KScO2 in P63/mmc, (11-20) surface, 6.4 Å film by HSE12 -> ionization energy 4.71 eV
In-Sn compound InSn in P6̄m2, point defect Ga_In, 1 in 18 by LDA (remark: doubtful) -> DOS near E_F (about ±0.4 eV) 0.498 states/eV per atom
Fe-Al compound FeAl in Imma by HSE06 -> calculated band-gap energy 0.00 eV [experimental value: FeAl (Pm-3m): band gap = 0 eV (metallic, no gap)]
CaBiBS4 in P-1, neutral S vacancy (site 1 of 3), 28-atom cell, from the pure elements by r2SCAN (remark: doubtful: it includes the strain energy of another functional's geometry) -> formation enthalpy 3.23 eV
TeO3 in R-3c, Ir substituting for Te, 1 in 8 by GW (G0W0@r2SCAN) -> calculated largest spacing between adjacent energy levels near the Fermi level 1.628 eV, calculated HOMO-LUMO gap 1.628 eV [experimental value: undoped TeO3 (VF3-type rhombohedral (phase I, beta-TeO3), R-3c): band gap = 3.25 eV (powder)]
Cs2VCl4Br2 in I4/mmm, Rb substituting for Cs, 1 in 8 by HSE06 -> DOS near E_F (about ±0.4 eV) 0.000 states/eV per atom, cell spin magnetic moment 4 Bohr magnetons, maximum local spin moment 1.010 Bohr magnetons
CdZn₂S₃ (cadmium zinc sulfide) in R3m, (112̄0) surface plane, 5.8 Å film by HISS -> electron affinity 3.26 eV
Ba3CaFe2O9 in P-3m1, Ga substituting for Fe, 1 in 6 by r2SCAN -> calculated HOMO-LUMO gap 0.000 eV
BeZn3Te4 in I-42m by HSE06 -> calculated band-gap energy 2.67 eV
γ-GeMg₂O₄, point defect B_Ge, 1 in 8 by HSE06 (remark: doubtful: it includes the strain energy of another functional's geometry) -> substitutional energy 3.03 eV
ScAl₂Si (scandium aluminum silicide) in I4̄m2, (100) surface plane, 9.7 Å film by r2SCAN+D3(BJ) -> DOS near E_F (about ±0.2 eV) 0.452 states/eV per atom
ZrIrP in P-62m, (10-10) surface, 22.1 Å film by PBEsol -> surface energy per unit area 2.35 J m-2
Li₄Pt₃Si (lithium platinum silicide) in R32, point defect Sb_Si, 1 in 4 by r2SCAN -> DOS near E_F (about ±0.4 eV) 0.253 states/eV per atom
Au5Cu in P-62m by PBEsol -> DOS near E_F (about ±0.4 eV) 0.340 states/eV per atom
Zr3Pt3ZnAl2 in Amm2, (010) surface, 6.1 Å film by HSEsol+SOC -> WF 3.78 eV
PuSi (plutonium silicide) in Pnma, (001) surface plane, 11.2 Å film by r2SCAN -> DOS near E_F (about ±0.2 eV) 0.865 states/eV per atom, near-E_F spin polarization 68.93 %, maximum local spin moment 5.537 Bohr magnetons
Sr2HfS4 in Pbam, (100) surface, 7.3 Å film by r2SCAN -> ionization energy 4.94 eV
GeS2 in Pc, Mo substituting for Ge (site 5 of 6), 1 in 12 by DD-r2SCANH (remark: doubtful) -> calculated largest spacing between adjacent energy levels near the Fermi level 2.187 eV [experimental value: undoped GeS2 (phase not stated): band gap = 3.4 eV]
CGe in P4₂/mnm by GFN1-xTB (tight binding) -> bulk modulus K 152 GPa
Cr-Rh compound CrRh₃ in Pm3̄m, point defect Cd_Rh, 1 in 24 by PBEsol -> DOS near E_F (about ±0.4 eV) 1.002 states/eV per atom, near-E_F spin polarization 32.45 %, cell spin magnetic moment 10.68 Bohr magnetons, maximum local spin moment 1.991 Bohr magnetons
La-Hf-Au-Ga compound LaHfAu₂Ga₂ in P6̄m2, (112̄0) surface plane, 8.9 Å film by HSE12s (remark: doubtful: it includes the strain energy of another functional's geometry) -> surface energy per unit area 1.47 J m-2
Au-Ag compound AuAg₄ in I4/m, (110) surface plane, 9.1 Å film by HSE06 -> DOS near E_F (about ±0.2 eV) 0.237 states/eV per atom
Nb-Mn-In compound NbMn₄In in F4̄3m by PBEsol -> a-axis length 6.783 Å
Ta-Nb-Mo compound Ta₂NbMo₃ in P4/mmm by HSE06 -> calculated band-gap energy 0.00 eV